Computed values

r²SCAN run on tetragonal Cs3AgF7 [P4/mbm] finished: principal EFG component Vzz at the Ag site = 18.2 ×10²¹ V/m², Ag quadrupolar asymmetry parameter ηQ = 0.05
r2SCAN+rVV10 shifted to the HSE06 gap run on rhombohedral Na2PbGeBr6 [R3] finished: n(0) = 2.12, ε∞ = 4.51, refractive index at 589 nm = 2.26, long-wavelength birefringence = 0.008, refractive-index anisotropy at 589 nm = 0.009, reciprocal dispersive power = 10
r²SCAN run on tetragonal Ba2MgZn [P4/mmm] finished: enthalpy of formation = -0.10 eV/atom
r²SCAN run on Sr2Cu2In [C2/c] finished: Cu quadrupolar coupling constant CQ (absolute value) = 31.4 MHz, highest nuclear quadrupole resonance frequency of copper = 15.8 MHz, principal EFG component Vzz at the In site = -1.82 ×10²¹ V/m², In quadrupolar asymmetry parameter ηQ = 0.94, In quadrupolar coupling constant CQ (absolute value) = 33.9 MHz, highest nuclear quadrupole resonance frequency of indium = 5.23 MHz
r2SCAN+rVV10 run on Rb2K2BeP2 [R-3m] finished: mh* (ab plane) = 2.6 m_0, hole effective mass along the c axis = 2.8 m_0
r2SCAN+U shifted to the HSE06 gap run on Na6VF8 [Fm-3m] finished: photon energy at which the direct absorption coefficient reaches 10 μm⁻¹ = 8.72 eV, direct absorption coefficient at 589 nm = 0.00 per μm, theoretical maximum power conversion efficiency of a 0.5 μm thick solar cell from direct absorption = 0.0 %
r²SCAN run on tetragonal TiIrCuZn [I-4m2] finished: nearest-neighbour bond length d(Ir–Zn) = 2.66 Å, nearest-neighbour bond length d(Ti–Cu) = 2.66 Å, nearest-neighbour bond length d(Ti–Ir) = 2.66 Å
r²SCAN run on hexagonal Hf [P6_3/mmc] finished: (ρλ)_max (worst transport axis) = 15.3 ×10⁻¹⁶ Ω m²
r2SCAN+rVV10 run on monoclinic Sr3Mg2Bi4 [C2/m] finished: interband contribution to ε2 at 0.5 eV = 14, interband contribution to ε2 at 0.75 eV = 16, interband contribution to ε2 at 1 eV = 12, interband contribution to ε2 at 1.25 eV = 9.9, interband contribution to ε2 at 1.5 eV = 6.5, interband contribution to ε2 at 2 eV = 7.5
r2SCAN+rVV10 run on K3TaS4 [Pnma] finished: volume = 28.7 Å3/atom; vs observed: volume 29.71 Å³/atom (293 K, diffraction)
r²SCAN run on orthorhombic TlMnVSe3 [Cmcm] finished: average Bader volume per Tl atom = 29.1 Å^3, average Bader volume per Mn atom = 12.6 Å^3, average Bader volume per V atom = 11.3 Å^3, average Bader volume per Se atom = 29.3 Å^3
r²SCAN run on hexagonal MgNi3In2 [P6/mmm] finished: 400–700 nm absorption cross section per volume of a sphere in water in the small-particle limit = 23 μm²/μm³, 700–1350 nm absorption cross section per volume of a sphere in water in the small-particle limit = 5.1 μm²/μm³
r²SCAN run on BaSr3Np2N6 [C2/m] finished: nearest-neighbour bond length d(Np–N) = 2.03 Å, nearest-neighbour bond length d(Sr–N) = 2.44 Å, nearest-neighbour bond length d(Ba–N) = 2.70 Å
HSE run on Nd4Ni3O8 [I4/mmm] (remark: 4f levels left out) finished: theoretical smallest direct band-gap energy Eg,dir = 1.84 eV
HSE run on hexagonal YFeO3 [P6_3/mmc] finished: maximum absolute local magnetic moment on Fe (atomic-sphere integration) = 3.91 μ_B, maximum absolute local magnetic moment on O (atomic-sphere integration) = 0.11 μ_B
r2SCAN+rVV10 run on CuZnMnSnSe4 [I-4] finished: band-gap shift per unit pressure = 30.0 meV/GPa, theoretical hydrostatic deformation potential of the gap (dE_g/dlnV) = -1.59 eV, theoretical logarithmic volume derivative of the minimum direct bandgap = -1.19 eV, volume dependence of the magnetic moment, ∂ln m/∂ln V = 0.15, inverse volume compressibility = 53.0 GPa
r²SCAN run on orthorhombic Zr2Ni3Pt3 [Pmmm] finished: 400–700 nm absorption cross section per volume of a sphere in water in the small-particle limit = 7.2 μm²/μm³, 700–1350 nm absorption cross section per volume of a sphere in water in the small-particle limit = 1.7 μm²/μm³
r²SCAN run on orthorhombic HfZrIn2 [Cmmm] finished: density of states at the Fermi energy including spin-orbit interaction = 0.56 per eV per atom
r²SCAN run on hexagonal CuS [P6_3mc] finished: interband contribution to ε2 at 0.5 eV = 25, interband contribution to ε2 at 0.75 eV = 18, interband contribution to ε2 at 1 eV = 18, interband contribution to ε2 at 1.25 eV = 11, interband contribution to ε2 at 1.5 eV = 4.1, interband contribution to ε2 at 2 eV = 0.74
r²SCAN run on trigonal CaMgCu2Si2 [P-3m1] finished: reflectance (λ = 450 nm) = 45 %, reflectance (λ = 550 nm) = 39 %, reflectance (λ = 633 nm) = 31 %, reflectance (λ = 650 nm) = 34 %
r²SCAN run on monoclinic SrLa8Ir5 [C2/m] finished: nearest-neighbour bond length d(La–Ir) = 2.83 Å, nearest-neighbour bond length d(Sr–La) = 4.27 Å
r²SCAN run on orthorhombic GdMnB4 [Pbam] finished: ħω_p (intraband, unscreened) = 2.24 eV, lowest bare plasma energy over all polarisations = 1.95 eV, lowest bulk plasmon energy = 19.15 eV, solar absorptance αs (opaque) = 52 %, daylight transmittance of a 10 nm film = 29 %, hyperbolic window width = 0.00 eV
r²SCAN run on orthorhombic CaIn3Sn [Cmcm] finished: PDOS(EF) of calcium 3d orbitals per eV per atom of Ca = 0.26, PDOS(EF) of indium 5s orbitals per eV per atom of In = 0.11, PDOS(EF) of indium 5p orbitals per eV per atom of In = 0.24, PDOS(EF) of tin 5s orbitals per eV per atom of Sn = 0.047, PDOS(EF) of tin 5p orbitals per eV per atom of Sn = 0.38
r²SCAN run on tetragonal CaLa2GaO [P4/mmm] finished: plasma frequency ωp = 3.03 eV, root-mean-square Fermi velocity = 4.18 ×10⁵ m/s, bulk resistivity × electron mean free path = 23.9 ×10⁻¹⁶ Ω m², smallest intraband plasma frequency = 2.47 eV, highest plasma frequency ωp in any direction = 3.27 eV, ρλ product along the best axis = 20.9 ×10⁻¹⁶ Ω m²